First-principles data

Ga3BAs4 (R3m) was studied in DFT (PBE), where its average volume per atom equals 22 Å³ per atom. fcc cobalt was studied in DFT (PBEsol), where its incompressibility equals 242 GPa. Measurements on it find a bulk modulus of 182 GPa (300 K). Within DFT (PBE), orthorhombic MoOS (Cmmm, #65) is found to have an enthalpy of formation of -1.1 eV per atom. cubic PtCrTi<sub>2</sub> (Fm-3m, #225) (at the lattice parameters of Ti<sub>2</sub>MoPt) was studied in DFT (r2SCAN), where its average electron speed at the Fermi level equals 2.812 10⁵ m/s and its max. atomic spin moment m<sub>s</sub> equals 0.000 μB. Within DFT (PBE), tetragonal Ba<sub>2</sub>Cs<sub>2</sub>Cl<sub>3</sub>Br<sub>3</sub> (P-4m2, #115) is found to have an average volume per atom of 47 Å³ per atom. tetragonal RuCaO<sub>2</sub>S (P4/mmm, #123) was studied in DFT (PBE) (remark: doubtful), where its spin polarisation of the electronic states near the Fermi level equals 18.13 % and its max. atomic spin moment m<sub>s</sub> equals 0.316 μB. Mg3ZnS4 (C2/m) (+2.4% biaxial strain in the (010) plane, other dimensions held) was studied in LAK, where its reciprocal of the direction-averaged inverse hole effective mass equals 0.748 m_e. orthorhombic Zr<sub>2</sub>InYN<sub>4</sub> (Cmmm, #65) was studied in DFT (PBEsol), where its D<sub>calc</sub> equals 7.321 g/cm³, its average nearest-neighbor distance equals 2.302 Å, its a-axis length equals 6.506 Å, its b-axis lattice constant equals 9.396 Å, its cell length c equals 3.282 Å and its ⟨d⟩ from the Y site to its 6 NNs equals 2.347 Å. Within DFT (r2SCAN), rhombohedral GaMn<sub>3</sub>Li<sub>2</sub>O<sub>8</sub> (R-3m, #166) is found to have a magnetic moment per atom of 0.6 μB per atom. trigonal tellurium (P3<sub>1</sub>21, #152) ([1-100]–[11-20] shear strain: +0.75%) was studied in DFT-LDA, where its elastic strain energy equals 0.125 meV atom⁻¹ and its τ<sub>shear</sub> equals 0.166 GPa. galena (lead sulfide) (Fm-3m, #225) was studied in AM05, where its ν (Hill average) equals 0.264, its polycrystalline longitudinal sound velocity equals 3.673 km s⁻¹, its polycrystalline shear wave velocity equals 2.082 km s⁻¹ and its Debye temperature from elastic wave velocities equals 233.1 K. Measurements on it find a Poisson's ratio of 0.267 (isotropic-solid value), a longitudinal speed of sound of 3460 m/s (NaCl type), a transverse speed of sound of 2.05 km/s (from the shear modulus and density) and a Debye temperature of 227 K (cubic, single crystal). Within DFT (PBEsol), a 2D slab of molybdenum trioxide (biaxial strain ε<sub>∥</sub> = -1.5%) (remark: doubtful) is found to have a longest center-to-vertex distance in the Mo coordination polyhedron of 2.059 Å. HfO2 (Pca21) (at 8 GPa) was studied in DFT (PBE), where its a-axis length equals 5.227 Å, its b-axis lattice constant equals 5.014 Å, its cell length c equals 5.035 Å, its D<sub>calc</sub> equals 10.60 g/cm³ and its average nearest-neighbor distance equals 2.058 Å. Experiment gives HfO2 (tetragonal, P42/nmc) at ambient pressure a density of 10 g/cm³. Within SevenNet-0+D3(BJ) (machine-learned potential), monoclinic Sn<sub>3</sub>HfS<sub>7</sub>Se (Pm, #6) (remark: without LO-TO splitting) is found to have a highest optical phonon frequency at Γ of 304 cm-1. tetragonal K<sub>2</sub>GeBr<sub>6</sub> (P4/mnc, #128) was studied in DFT (r2SCAN) (remark: doubtful), where its reciprocal of the direction-averaged inverse hole effective mass equals 1.205 m_e. hexagonal diamond Si (P63/mmc) was studied in DFT (PBEsol), where its VRH shear modulus G equals 60.68 GPa, its E<sub>Hill</sub> equals 149.8 GPa, its E − E(diamond structure) equals 9.71 meV atom⁻¹, its ν (Hill average) equals 0.234 and its empirically predicted hardness H<sub>V</sub> equals 9.163 GPa. In experiments on Si (Fd-3m), the shear modulus is 68.1 GPa (isotropic-solid value) and the Poisson's ratio is 0.22 (298 K). In experiments on Si (cubic, Fd-3m), the Knoop hardness is 1150 kgf/mm² (298 K). In experiments on Si (diamond, Fd-3m), the Young's modulus is 169 GPa (298 K, in the (111) plane).